DFT results

NbSnTe4 in P3m1; revPBE; density of states within about 0.2 eV of the Fermi energy: 0.817 states/eV per atom
AgLiTa2O6 (silver lithium tantalum oxide) in R3; SevenNet-l3i5 (machine-learned potential); average volume per atom: 11.9 Å3/atom
PbCdZrTe4 in R3m; DFT-PBEsol; crystal density: 7.229 g/cm^3; ⟨dNN⟩: 2.910 angstrom; unit-cell parameter a: 4.126 angstrom; c-axis lattice parameter: 43.06 angstrom; mean Zr-site bond distance (CN = 6): 2.932 angstrom
rock-salt NaCl in Fm-3m; SevenNet-0 (machine-learned potential); Hill-averaged shear modulus GH: 13.86 GPa; Young's modulus (Voigt–Reuss–Hill average): 35.22 GPa; elastic stiffness coefficient c11: 48.99 GPa; elastic stiffness coefficient c12: 13.88 GPa; elastic stiffness coefficient c44: 11.83 GPa; VRH Poisson's ratio: 0.271; vs experiment: shear modulus = 14.7 GPa (polycrystal, 98% dense), Young's modulus = 38 GPa (polycrystal, 298 K), C11 = 49 GPa (rock-salt, 298 K), C12 = 12.6 GPa (single crystal), C44 = 12.75 GPa, Poisson's ratio = 0.243 (298.15 K)
InGaSe2 (indium gallium selenide) in R3m, -0.8% (0001) biaxial strain; PBE+D3(BJ); unit-cell parameter a: 3.865 angstrom; c-axis lattice parameter: 24.50 angstrom; crystal density: 5.382 g/cm^3; ⟨dNN⟩: 2.565 angstrom; shortest In–neighbor distance in the first coordination shell: 2.621 angstrom; longest In–neighbour distance in the first coordination sphere: 2.626 angstrom
VGe2Sb in P3m1, under an applied pressure of 2 GPa; r2SCAN+D3(BJ); density of states within about 0.4 eV of the Fermi energy: 0.580 states/eV per atom
FeCoB2 in Pmn21, +1.5% biaxial strain in the (010) plane, other dimensions held; DFT-PBEsol; total magnetic moment per atom: 0.26 μB/atom
Cr3Si-type Mo3Os, +2.4% (001) biaxial strain; optB86b-vdW; density of states within about 0.2 eV of the Fermi energy: 1.098 states/eV per atom; energy relative to the unstrained structure: 30.05 meV atom⁻¹; mean in-plane stress σ∥ (positive = tensile): 12.57 GPa
NaAlO2 (sodium aluminum oxide) in Fd-3m; DFT-r2SCAN; calculated E_gap: 2.05 eV
NaInI4 (sodium indium iodide) in P3m1; PBE+D3(BJ); density of states within about 0.2 eV of the Fermi energy: 0.555 states/eV per atom; Hill-averaged shear modulus GH: 2.80 GPa; Young's modulus (Voigt–Reuss–Hill average): 8.05 GPa; elastic stiffness coefficient c11: 24.79 GPa; elastic stiffness coefficient c12: 20.72 GPa; elastic stiffness coefficient c13: 18.27 GPa
Sn2SSe3 in P3m1, +2% (0001) biaxial strain; PBE+D3(BJ); average volume per atom: 25.2 Å3/atom
intermetallic MgAuSn in F-43m, same cell size and shape as MgCuSn; DFT-PBE; calculated E_gap: 0.00 eV
SnSi5C6 in P3m1; PET-OMat-S (machine-learned potential); average volume per atom: 11.4 Å3/atom
Sr2TiGeO6 in Fm-3m; SevenNet-l3i5 (machine-learned potential); formation energy from the elements: -2.70 eV per atom
Hf2SiRuN4 in Pmmm; DFT-PBE; average volume per atom: 10.7 Å3/atom
MgCoO2 in Pmn21; PBE+U; total magnetic moment per atom: 0.75 μB/atom
HfNbN2 (hafnium niobium nitride) in P-6m2, +1.5% (0001) biaxial strain; PET-OMat-S (machine-learned potential); average volume per atom: 11.5 Å3/atom
Ti5NbN6 in C2/m, +1.5% biaxial strain in the (001) plane; CHGNet 0.3.0 (machine-learned potential); average volume per atom: 10.0 Å3/atom
ZrNbC2 (zirconium niobium carbide) in P4/mmm; DFT-PBE; crystal density: 7.182 g/cm^3; ⟨dNN⟩: 2.287 angstrom; unit-cell parameter a: 3.244 angstrom; c-axis lattice parameter: 4.573 angstrom; mean Zr-site bond distance (CN = 6): 2.291 angstrom
Al3GaN4 (aluminum gallium nitride) in P3m1, under an applied pressure of 1.5 GPa; DFT-PBE; ΔV/V: -0.779 %
WMo3Se4Te4 in Pm; rev-vdW-DF2; calculated E_gap: 0.63 eV
SiGe in P63mc, -4.5% biaxial strain in the (0001) plane, other dimensions held; GFN1-xTB (tight binding) (remark: without LO-TO splitting); top zone-centre optical mode: 521 cm⁻¹; vs experiment: Si0.5Ge0.5 (diamond-type random alloy, Fd-3m): highest zone-centre phonon = 490 cm⁻¹ (film, 300 K, Raman scattering)
Li2ZrTeO6 in R3; DFT-PBEsol; electron effective mass: 0.80 mₑ
WMoSe4 in P-3m1; PBE+D3(BJ); formation energy from the elements: -0.62 eV per atom